Calculated properties

compound & space group & experiment & functional & volume [Å³ per atom] \\
\hline
vanadium copper silicide V2CuSi2 & Immm, No. 71 & - & r2SCAN meta-GGA & 13.0 \\
intermetallic Cs2Pt3Pb2 & R-3m, No. 166 & - & r2SCAN meta-GGA & 31.3 \\
PbGeTeO6 & P312 & - & HSE06 hybrid DFT & 13.7 \\
tantalum niobium gallium boride Ta2NbGaB4 & P3m1, No. 156 & - & r2SCAN meta-GGA & 11.2 \\
lithium aluminum hydride Li5Al6H4 & P-3m1, No. 164 & - & r2SCAN+rVV10 & 11.8 \\
Li2Zn2Se3 & R-3m & - & HSE06+D3 & 19.6 \\
Li2Al5H & I4mm & - & r2SCAN meta-GGA & 14.7 \\
B2 TlCl & - & volume 29.68 Å³/atom (diffraction) & r2SCAN+rVV10 & 27.3 \\
cubic perovskite CeBaO3 & - & CeBaO3 (Pnma): volume 16.92 Å³/atom (diffraction) & r2SCAN+rVV10 & 17.4 \\
Lu2Ni2Sn & Immm & - & r2SCAN meta-GGA & 18.6 \\
intermetallic ScMgIn & P-62m, No. 189 & - & r2SCAN meta-GGA & 22.8 \\
Ni3MnO4 & R-3m & - & r2SCAN+U & 9.6 \\
lithium beryllium zinc phosphide Li2BeZnP2 & P4/nmm, No. 129 & - & r2SCAN meta-GGA & 14.5 \\
chromium titanium oxide CrTiO5 & P4/n, No. 85 & - & r2SCAN meta-GGA & 12.2 \\
scandium molybdenum zinc carbide ScMo2Zn5C2 & R-3m, No. 166 & - & r2SCAN+rVV10 & 13.8 \\
Y2NiO2 & I4/mmm & - & r2SCAN meta-GGA & 17.4 \\